Simulation summary

## rocksalt lithium bromide(001) surface in Fm-3m, no. 225, 13.5 Å slab
revPBE+D3(BJ) results
electron affinity: 1.49 eV

## Nb1 S4 W1, neutral S vacancy (next to 1 Nb and 2 W) in a sheet, 36-atom supercell
DFT-PBEsol results
height between the outermost atoms: 3.202 Å
mean outward shift of the defect site's first shell of neighbours: 0.169 Å
largest shift of a host atom: 0.457 Å

## ordered Bi2Te0.5Se2.5 in R3m, no. 160
r²SCAN+D3(BJ) results
remark: doubtful: the cell and its end members may not have kept one structure
energy of mixing from Bi2Te3 and Bi2Se3 in the R-3m structure: -1.045 meV/atom

## Mo1 Nb1 Se2 Te2 in P-6m2, no. 187, neutral Te-on-Se antisite, 24-atom supercell
DFT-r2SCAN results
density of states within about 0.4 eV of the Fermi level: 0.440 states/eV per atom

## In2GaAsSb2 in P3m1, (11-20) surface, 6.6 Å film
DFT-r2SCAN results
ionization energy: 4.91 eV

## CdH2O2 in P-3m1, sheet, 2 layers
rev-vdW-DF2 results
electron affinity: 2.64 eV

## fcc copper
SevenNet-0 (machine-learned potential) results
volume: 11.8 Å³/atom
experimental value: volume = 11.81 Å³/atom (diffraction)

## Hf4S7O in P1
WC results
bulk modulus: 106 GPa

## cadmium indium selenide in P-42m, no. 111, substitutional Ag on the Cd site, substitution level 1/4
DFT-PBEsol results
lattice constant a: 5.763 Å
lattice constant c: 5.911 Å
mean distance from the doped site to its 4 nearest neighbours: 2.584 Å
change in volume per atom: -0.773 %

## halite (sodium chloride), (110) surface plane, 9.9 Å slab
DFT-PBEsol results
ionization energy: 6.20 eV
experimental value: NaCl (Fm-3m): ionisation energy = 8.54 eV (photoelectric threshold)

## Mo1 Nb1 S2 Se2 in P3m1, no. 156, neutral Nb-on-Mo antisite, 24-atom supercell
GFN1-xTB (tight binding) results
density of states within about 0.4 eV of the Fermi level: 0.733 states/eV per atom

## Al3 As5 B2 Ga1 P1 in Cm, no. 8
DFT-PBE results
remark: doubtful: the gap is so narrow that the bands may be inverted
hole mass (harmonic mean over directions): 0.227 m_e

## C1 N2 Nb1 W2 in P-6m2, no. 187, neutral N vacancy, 24-atom supercell, elemental reference states
DFT-PBE results
remark: doubtful: it includes the strain energy of another functional's geometry
formation energy: 3.29 eV

## ordered Hf0.25Zr0.75N in Imm2, no. 44
DFT-r2SCAN results
density of states within about 0.4 eV of the Fermi level: 0.250 states/eV per atom

## Cd2 Mg1 S1 Se2 in P21, no. 4
DFT-r2SCAN results
formation energy: -1.02 eV/atom

## Al1 B1 N1 Sb1 in R3m, no. 160
DFT (LDA) results
density of states within about 0.2 eV of the Fermi level: 0.138 states/eV per atom

## Ge1 O4 Ti1(010) surface in Cmmm, no. 65, 12.9 Å slab
MACE-MPA-0 (machine-learned potential) results
surface energy: 0.71 J/m2

## magnesium sulfide in P63mc, no. 186, substitutional Ag on the Mg site (site 1 of 2), substitution level 1/16
DFT (LDA) results
remark: doubtful: the moment doesn't fit the electron count, so bands are partly filled on this k-mesh
net spin moment of the cell: 0.825 μB
largest spin moment on one atom: 0.174 μB

## ordered W0.5Mo0.5Te2 in Pm, no. 6, sheet, 1 ML
optB88-vdW results
density of states within about 0.2 eV of the Fermi level: 0.188 states/eV per atom

## ordered Ge0.5Si0.5O2(100) surface in P-421m, no. 113, 8.6 Å slab
HSE06@PBE results
calculated smallest direct gap: 4.869 eV

## pyrite-type rhodium diselenide, substitutional Sb on the Se site, doped with 12.5% antimony
DFT-PBEsol results
density of states within about 0.4 eV of the Fermi level: 0.565 states/eV per atom

## bcc gold(111) surface, 17.8 Å slab
WC results
density of states within about 0.2 eV of the Fermi level: 0.306 states/eV per atom

## L21 Co2FeAl
DFT (LDA) results
mean Fermi velocity: 4.947 10⁵ m/s
largest spin moment on one atom: 2.605 μB
experimental value: CoFe0.5Al0.5 (Pm-3m): ordered moment = 2.68 μB (film, 10 nm, for Fe, 300 K, XMCD sum rules)

## ordered Sn0.75Ge0.25S0.25Se1.75 in Pm, no. 6, sheet, 1 ML
DFT (LDA) results
remark: doubtful
mean electron effective mass: 0.34 m_e